Computed values

We ran hybrid DFT (HSE06) on La4Zn4As3P (space group Imm2) and found that its volume is 22.1 Å³ per atom. We ran PET-MAD-S 1.6 (machine-learned potential) on PbBa$_2$S$_3$ (space group P$\bar{3}$m1, no. 164) and found that its volume is 30.9 Å³ per atom. We ran PBEsol+D3(BJ) on Zn$_2$CdMg$_2$Se$_5$ (space group R3m, no. 160) and found that its volume is 24.7 Å³ per atom. When CuAg$_2$Fe (space group P4/mmm, no. 123) is calculated with DFT-PBEsol, the volume is 14.1 Å³ per atom. We ran OFR2 on YPd2Ge2 (space group I4/mmm) and found that its volume is 17.9 Å³ per atom. We ran DFT (r2SCAN) on Mo$_2$W (space group P$\bar{1}$, no. 2) ((010)-plane biaxial strain: +3%) and found that its volume is 16.3 Å³ per atom. When Zr$_3$C$_2$N (space group I4/mmm, no. 139) is calculated with SevenNet-l3i5 (machine-learned potential), the volume is 12.9 Å³ per atom. When V$_2$MgS$_6$ (space group C2/m, no. 12) ((001)-plane biaxial strain: +3%) is calculated with DFT (r2SCAN), the volume is 23.9 Å³ per atom. When Pd2CuSn4 (space group R-3m) (-0.8% biaxial strain in the (10-10) plane) is calculated with hybrid DFT (HSE06), the volume is 20.6 Å³ per atom. We ran DFT (r2SCAN) on Sc2GeTe (space group R3m) and found that its volume is 23.6 Å³ per atom. We ran r²SCAN+rVV10 on Al$_4$PbSb$_4$S (space group R3m, no. 160) and found that its volume is 30.3 Å³ per atom. When Al$_2$Ti$_5$Mg (space group Cmmm, no. 65) is calculated with DFT (r2SCAN), the volume is 17.0 Å³ per atom. When Bi2O2Se (space group I4/mmm) (-0.5% uniaxial strain along [100]) is calculated with PET-OMat-S (machine-learned potential), the volume is 19.0 Å³ per atom. Experimentally, unstrained Bi2O2Se (I4/mmm) has a volume of 18.49 Å³/atom (diffraction). We ran PET-OMat-S (machine-learned potential) on RbKCa2Sb2 (space group P4mm, No. 99) and found that its volume is 40.7 Å³ per atom. When Mo4WRu3 (space group I4/mmm) is calculated with SCAN, the volume is 14.9 Å³ per atom. When strontium orthogermanate (Sr$_2$GeO$_4$) (space group I4/mmm, no. 139) ((001)-plane biaxial strain: +2%) is calculated with r²SCAN+D3(BJ)-ATM, the volume is 13.2 Å³ per atom.